{"compound": "CaScZnGaAs2O2", "space_group": "R3m", "system": "carriers: electrons", "method": "DFT-HSE06", "least vertical distance from the electrons' band to the next, near its edge, in HSE06, up to 5 eV [eV]": 0.74}
{"compound": "Sr2GaNbO6", "space_group": "I4/m", "method": "DFT-r2SCAN", "formation energy [eV per atom]": -2.98}
{"compound": "STe3Zn4", "space_group": "Pmc2_1", "method": "r²SCANh", "formation energy [eV per atom]": -0.69}
{"compound": "Ge7Li17Mg5Pd7Te4", "space_group": "R3m", "method": "r²SCAN+rVV10", "volume [Å³ per atom]": 16.8}
{"compound": "natrotantite (Na2O11Ta4)", "method": "r²SCAN+U", "magnetic moment [μB per atom]": 0.00}
{"compound": "SSi2Te", "space_group": "P1", "method": "DFT-HSE06", "calculated least direct gap [eV]": 1.16}
{"compound": "CoGaLi2", "space_group": "I-4m2", "method": "DFT-r2SCAN", "magnetic moment [μB per atom]": 0.00}
{"compound": "LuHO", "space_group": "P21/c", "system": "(111) surface", "method": "DFT-r2SCAN", "surface energy [J/m²]": 0.98}
{"compound": "HfN8Zr5", "space_group": "R-3m", "method": "DFT-r2SCAN", "bulk modulus [GPa]": 218}
{"compound": "AsLaP2Si", "space_group": "Pna2_1", "method": "DFT-r2SCAN", "shear modulus [GPa]": 42, "Young's modulus [GPa]": 103}
{"compound": "B2N2Zr3", "space_group": "R3m", "method": "DFT-r2SCAN", "volume [Å³ per atom]": 11.4}
{"compound": "rock-salt PbSe", "method": "HSE06 with spin-orbit coupling where it matters, over all directions", "electron effective mass [electron masses]": 0.07, "experiment": "electron mass 0.3 m_e (NaCl type, 300 K, density-of-states)"}
{"compound": "TiNbS2", "space_group": "Imm2", "method": "DFT-PBEsol", "formation energy [eV per atom]": -1.38}
{"compound": "Ca2O7Ru2", "space_group": "P2_1", "method": "DFT-r2SCAN", "remark": "without LO-TO splitting", "highest zone-center phonon [cm⁻¹]": 820}
{"compound": "Cs2GePb(01-12) surface", "space_group": "R3", "method": "DFT-r2SCAN", "surface energy [J/m²]": 0.22}
{"compound": "AlAsCdSe", "space_group": "P3m1", "method": "DFT-r2SCAN", "shear modulus [GPa]": 28, "Young's modulus [GPa]": 72}
{"compound": "3R-CuGaO2", "method": "DFT-r2SCAN", "volume [Å³ per atom]": 10.9, "experiment": "volume 11.32 Å³/atom (diffraction)"}
{"compound": "O9Ti2Zr7", "space_group": "P-62m", "method": "r²SCAN+U", "formation energy [eV per atom]": -2.89}
{"compound": "Cu3Nb2O12Ti2", "space_group": "Pn-3", "method": "r²SCAN+U", "largest atomic moment [μB]": 0.69, "magnetisation [T]": 0.00, "lead of parallel spins over the best other order [meV per magnetic atom]": -4}
{"compound": "2H-GeSi", "method": "r²SCAN with the gap of HSE06, with independent particles", "film's extinction coefficient k at 365 nm": 1.31, "film's refractive index n at 365 nm": 5.12}
{"compound": "AsBaBiCdCs2", "space_group": "Pmc2_1", "method": "r²SCAN+rVV10", "density [g/cm³]": 5.92, "energy above competing phases [meV/atom]": 30, "cohesive energy [eV/atom]": 2.53}
{"compound": "CdHgTe2", "space_group": "P2_13", "system": "temperature: 300", "method": "Boltzmann equation in PET-MAD, on a structure that the potential relaxed and DFT didn't", "share of the lattice thermal conductivity that is tunnelling between modes at 300 K by the Boltzmann equation in a learned potential [%]": 8.93, "share of the heat-carrying phonons' scattering that is by four-phonon collisions at 300 K by the Boltzmann equation in a learned potential [%]": 16.6, "free path beyond which half of the heat is carried at 300 K by the Boltzmann equation in a learned potential [nm]": 62.7, "lattice thermal conductivity along a at 300 K by the Boltzmann equation in a learned potential [W/(m K)]": 0.89, "lattice thermal conductivity along b at 300 K by the Boltzmann equation in a learned potential [W/(m K)]": 0.89, "lattice thermal conductivity along c at 300 K by the Boltzmann equation in a learned potential [W/(m K)]": 0.89}
{"compound": "Ir2LaSn2", "space_group": "P4/nmm", "method": "DFT-r2SCAN", "magnetic moment [μB per atom]": 0.00}
{"compound": "Be5Co", "space_group": "F-43m", "method": "OFR2", "formation energy [eV per atom]": -0.17}
{"compound": "N5Ti4", "space_group": "I4/m", "system": "spin-orbit: if heavy", "method": "isotropic Eliashberg theory in r²SCAN", "superconducting temperature by isotropic Eliashberg theory in r2SCAN, with any correction for spin-orbit coupling [K]": 13.4}
{"compound": "C7Cr9N2", "space_group": "P-6m2", "method": "DFT-r2SCAN", "bulk modulus [GPa]": 369}
{"compound": "AgO", "space_group": "C2/c", "method": "DFT-PBEsol", "magnetic moment [μB per atom]": 0.00}
{"compound": "O38TiW18", "space_group": "C2/m", "method": "r²SCAN+U", "formation energy [eV per atom]": -2.04}
{"compound": "LaO3Sc", "space_group": "Imma", "method": "r²SCAN, harmonic", "lowest optical phonon at Γ (negative if imaginary) by r2SCAN [cm⁻¹]": 79, "highest phonon at Γ without the LO shift by r2SCAN [cm⁻¹]": 694, "lowest phonon among the waves that double the cell (negative if imaginary) by r2SCAN [cm⁻¹]": -86, "most imaginary phonon (negative, or 0 if there is none) by r2SCAN [cm⁻¹]": -86, "top of the phonon spectrum by r2SCAN [cm⁻¹]": 695}
{"compound": "KN8Si4TaW", "space_group": "Pmc2_1", "method": "DFT-HSE06", "calculated least direct gap [eV]": 0.92}
{"compound": "CuPbScTe3", "space_group": "Cmcm", "system": "temperature: 600, bands: hse06, carriers: electrons, doping: 19", "method": "AMSET without the carriers' screening of phonons (r²SCAN's bands fitted to HSE06's, with spin-orbit coupling)", "mobility of electrons at 600 K by AMSET [cm²/(V s)]": 14, "mobility of electrons at 600 K by AMSET along the second-best axis [cm²/(V s)]": 16, "share of polar phonons in the pure crystal's scattering of electrons at 600 K [%]": 98, "rate at which polar phonons scatter electrons in the pure crystal at 600 K [per ps]": 222.1, "mobility with 10¹⁹ electrons per cm³ at 600 K by AMSET [cm²/(V s)]": 14, "conductivity with 10¹⁹ electrons per cm³ at 600 K by AMSET [S/cm]": 25}
{"compound": "Sb2Se", "space_group": "P-3m1", "method": "HSE06 with spin-orbit coupling", "inversion energy by HSE06 (negative if inverted) [eV]": -1.08}